LAK run on Sn2SSe, ultrathin sheet (remark: doubtful: it includes the strain energy of another functional's geometry) finished: enthalpy of formation = -0.33 eV atom⁻¹
DFT (PBE) run on La2SnN2S2 [P-6m2, hexagonal] finished: enthalpy of formation = -0.78 eV atom⁻¹
r2SCAN meta-GGA run on Ta3W3N4 [P4mm, tetragonal] finished: enthalpy of formation = -0.76 eV atom⁻¹
r2SCAN meta-GGA run on ZnSnGe2O4 [I4mm, tetragonal] (remark: doubtful: it includes the strain energy of another functional's geometry) finished: enthalpy of formation = -1.27 eV atom⁻¹
DFT (PBE) run on Ta2WMoS8 [Pmm2, orthorhombic] (remark: doubtful: it includes the strain energy of another functional's geometry) finished: enthalpy of formation = -0.94 eV atom⁻¹
DFT (PBE) run on NbMoN2 [Imm2, orthorhombic] (remark: doubtful: it includes the strain energy of another functional's geometry) finished: enthalpy of formation = -0.77 eV atom⁻¹
PET-OMat-S (machine-learned potential) run on Ta3Zr2CrN6 [P3m1, trigonal] finished: enthalpy of formation = -1.00 eV atom⁻¹
r2SCAN meta-GGA run on CuFePt2F12 [P-1, triclinic] (remark: doubtful: it includes the strain energy of another functional's geometry) finished: enthalpy of formation = -1.79 eV atom⁻¹
DFT (PBEsol) run on HfVNb2N4 [Pmm2, orthorhombic] finished: enthalpy of formation = -1.42 eV atom⁻¹
PET-OMat-S (machine-learned potential) run on Ni3Ag3Sn2 [P-4m2, tetragonal] finished: enthalpy of formation = 0.00 eV atom⁻¹
DFT (PBEsol) run on BaCaZr2O6 [Cmmm, orthorhombic] finished: enthalpy of formation = -3.35 eV atom⁻¹
SevenNet-l3i5 (machine-learned potential) run on CsSbP2 [Fd-3m, cubic] finished: enthalpy of formation = 0.45 eV atom⁻¹
r2SCAN meta-GGA run on Si2CO6 [C222, orthorhombic] finished: enthalpy of formation = -2.24 eV atom⁻¹
DFT (PBEsol) run on SrZn2Si2 [Imm2, orthorhombic] finished: enthalpy of formation = -0.29 eV atom⁻¹
DFT (PBEsol) run on ZrSe2 [P42/nmc, tetragonal] finished: enthalpy of formation = -1.10 eV atom⁻¹
r²SCAN+D3(BJ) run on antifluorite Sr2Si finished: enthalpy of formation = -0.47 eV atom⁻¹; vs lab value: Sr2Si (Pnma): formation enthalpy = -119.1 kJ/mol (powder, 298 K, Knudsen effusion mass spectrometry and weight loss)